Simulation summary

With PBE, we obtain for a neutral oxygen vacancy (site 3 of 4) in niobium titanium oxide NbTi3O8 [P2/m] (24-atom cell) (remark: doubtful) a density of states within about 0.4 eV of the Fermi level of 0.367 states/eV per atom. Calculations on a 2D sheet of rhombohedral BiI3 (1 layer) with r²SCAN+D3(BJ) yield a computed band gap of 2.92 eV. In the lab, BiI3 (6-layer polytype, R-3) shows a band gap of 2.8 eV (film, 1 layer, scanning tunnelling spectroscopy). With PBE+D3(BJ), we obtain for a sheet of WPI [P63mc] (1 layer) a density of states within about 0.2 eV of the Fermi level of 0.584 states/eV per atom. With PBE, we obtain for the TiSiGe (110) surface [F222] (8.4 Å film) (remark: doubtful: it includes the strain energy of another functional's geometry) a surface energy of 1.86 J/m². Calculations on the alpha-CsReO4 (001) surface (14.7 Å film) with HSE06@PBE yield a computed band gap of 5.86 eV. Calculations on the (010) surface of Ti2HfCN2 [Imm2] (6.5 Å film) with PBEsol yield a mean distance to the nearest neighbour of 2.099 Å, a distance between the film's outermost nuclei of 4.428 Å and a shortest distance between two atoms of 2.032 Å. With PBE, we obtain for a (10-10) slab of magnesium sulfide MgS [P6_3mc] (3.5 Å film) a surface energy of 0.72 J/m². Calculations on B2 MgLa [Pm-3m] with PBE+D3(BJ) yield a computed band gap of 0.00 eV. Experiment gives MgLa (Pm-3m) a band gap of 0 eV (a metal, no gap).